Crystal; Symmetry; System; Method; Remark; Highest zone-center phonon frequency [cm⁻¹]; measured
LaSc3S4; Pm-3m; +1.5% equibiaxial strain in (001); MACE-MPA-0 (machine-learned potential); without LO-TO splitting; 348; -
Ag3Tl2BiO6; C2/m; -; PBEsol; without LO-TO splitting; 530; -
Hg3Zn2Te5; I-4m2; -; r²SCAN; without LO-TO splitting; 179; -
B4N2AsP; Pm; external pressure of 1.5 GPa; HSE06; without LO-TO splitting; 1052; -
HgAlSeBr; Cm; -; MACE-MPA-0 (machine-learned potential); "doubtful; without LO-TO splitting"; 464; -
ordered In0.25Al0.75P0.5As0.5; Amm2; ε_[100] = +1.2%, uniaxial; PBEsol; without LO-TO splitting; 399; -
Sc6TaNbO2; Fm-3m; -; HSE06; without LO-TO splitting; 396; -
NiAs-type BaO; P63/mmc; -1.2% uniaxial strain along [1-100]; PBEsol+D3(BJ)+SOC; without LO-TO splitting; 444; unstrained BaO (Fm-3m): highest zone-centre phonon = 146 cm⁻¹ (infrared TO mode)